Simulation summary

| Compound | Space group | Case | experimental value | Functional | Calculated energy band gap [eV] |
|---|---|---|---|---|---|
| vacancy-ordered double perovskite SnCs2Cl6 | Fm-3m, No. 225 | P = 1.5 GPa | SnCs2Cl6 (vacancy-ordered double perovskite, Fm-3m) at ambient pressure: band gap = 3.9 eV | HSE06@PBE | 3.8 |
| NaNSiO | R3m | - | - | LAK | 0.4 |
| CaCAs2 | R-3m, No. 166 | - | - | DFT (PBEsol) | 0.5 |
| rutile SnO2 | P42/mnm | started as rutile | band gap = 3.6 eV (bulk) | DFT (PBEsol) | 0.9 |
| W | P6/mmm | - | W (Im-3m): band gap = 0 eV (a metal, no gap) | DFT (PBEsol) | 0.0 |
| cubic ZrOS | - | - | - | DFT-LDA | 2.3 |
| YSeH | P-6m2 | +2.4% uniaxial strain along [11-20] | - | optB86b-vdW | 1.4 |
| SrB2SnO6 | R-3, No. 148 | fixed CaB2SnO6 cell | - | PBE0@PBE | 7.1 |
| Al2GaAs3 | I-4m2, No. 119 | - | - | HSE06 hybrid DFT | 2.1 |
| BeTe | F-43m, No. 216 | [111] axis strained by +1%, remaining dimensions unchanged | unstrained BeTe (F-43m): band gap = 2.8 eV | HSE06 hybrid DFT | 2.6 |
| Mo3TaN4 | P-6m2, No. 187 | - | - | r2SCAN+SOC | 0.0 |
| Al2ZnO4 spinel | - | ε_[001] = +2.4%, uniaxial | - | HSE06@PBE | 5.9 |
| β-cristobalite SiO2 | I-42d, No. 122 | +0.75% isotropic strain within the (001) plane | unstrained SiO2 (amorphous, fused silica): band gap = 9.0 eV (298 K) | r2SCAN meta-GGA | 6.5 |
| antifluorite Rb2Se | Fm-3m | - | - | HSE06@PBE | 2.7 |
| Janus SnSSe | P3m1, No. 156 | +3% isotropic strain within the (0001) plane | SnSSe (alloy, P-3m1): band gap = 1.59 eV (nanostructure, diffuse reflectance) | PBEsol+D3(BJ) | 0.3 |
| TlI | Cmcm, No. 63 | - | band gap = 2.8 eV | DFT (PBEsol) | 1.8 |
| GaAs | - | - | band gap = 1.43 eV (zincblende) | HSE06 hybrid DFT | 1.4 |
| α-AlH3 | - | P = 6 GPa | AlH3 (R-3c) at ambient pressure: optical gap = 3.72 eV (powder, UV-vis diffuse reflectance absorption edge) | mBJ | 4.4 |
| wurtzite ZnS | P63mc | +1% uniaxial strain along [0001] | unstrained ZnS (2H, P63mc): band gap = 3.91 eV (2 K, gap at Gamma) | AM05 | 2.2 |
| LiF | Fm-3m | - | band gap = 13.6 eV (direct) | HSE06@PBE | 11.4 |
| BAlP2 | R3m | - | - | HSE06@PBE | 1.2 |
| CsCl-type SiRu | Pm-3m | - | SiRu (P213): band gap = 0.31 eV (activated resistivity) | DFT (PBEsol) | 0.0 |
| GaAlN2 | P4/mmm | +0.75% uniaxial strain along [110] | - | PBE0@PBE | 3.1 |
| Ga4As3Sb | P3m1 | - | GaAs0.75Sb0.25 (alloy, F-43m): band gap = 1.08 eV (film, 300 K, photoemission) | DFT (PBEsol) | 0.0 |